Computed values

Within DFT-r2SCAN, Al3GaN2As2 (space group P3m1) (remark: without LO-TO splitting) is found to have a highest zone-center phonon of 689 cm-1.
Within DFT-r2SCAN, Li2CaMgBr5Cl (space group P1) is found to have an electron effective mass of 0.36 m_e.
V2Cu4RbCsS8 (space group Pm) was studied in DFT (LDA) (remark: doubtful: it includes the strain energy of another functional's geometry), where its energy of mixing from RbCu2VS4 and CsCu2VS4 in the Ama2 structure equals 1.122 meV/atom.
Within PET-OMat-S (machine-learned potential), HgMg3S2Se2 (space group Pmm2) is found to have a volume of 25.9 Å³/atom.
WCaSrBaO6 (space group Cm) was studied in r2SCAN+rVV10, where its volume equals 14.2 Å³/atom.
Within rVV10, intermetallic Sc3CdGa2 (space group P4/mmm) (remark: doubtful: it includes the strain energy of another functional's geometry) is found to have a formation energy of -0.47 eV/atom.
Within DFT-r2SCAN, intermetallic Y2TiRh3 (space group P4/mmm) is found to have a resistivity times mean free path, ρλ (along c) of 11.88 10⁻¹⁶ Ω m².
intermetallic Ca2Ga3 (space group Immm) was studied in DFT-PBEsol, where its density of states within about 0.2 eV of the Fermi level equals 0.573 states/eV per atom, its shear modulus (Hill average) equals 28.20 GPa, its Young's modulus (Hill average) equals 70.66 GPa, its Drude plasma energy (mean over directions) equals 5.232 eV, its resistivity times mean free path, ρλ (mean over directions) equals 13.72 10⁻¹⁶ Ω m² and its Poisson's ratio (Hill average) equals 0.253.
Within DFT-PBEsol, intermetallic TiMoPd (space group P4/nmm) is found to have an elastic constant C33 of 268.7 GPa, an elastic constant C44 of 88.14 GPa, a Poisson's ratio (Hill average) of 0.316, a longitudinal speed of sound in a polycrystal of 5.827 km/s, a transverse speed of sound in a polycrystal of 3.020 km/s and an elastic Debye temperature of 407.1 K.
Within WC, Ba2NI (space group R-3m) is found to have a computed band gap of 1.04 eV.
Within DFT-PBEsol, monoclinic HfO2 (space group P21/c) (+3% uniaxial strain along [001]) (remark: without LO-TO splitting) is found to have a highest zone-center phonon of 766 cm-1. In the lab, unstrained HfO2 (P21/c) shows a highest zone-centre phonon of 773 cm⁻¹ (Raman scattering).
Pt4CuAgGa2 (space group Cmmm) was studied in DFT-HSE06 (remark: doubtful: the cell and its end members may not have kept one structure), where its energy of mixing from Pt2CuGa and Pt2AgGa in the I4/mmm structure equals 10.49 meV/atom.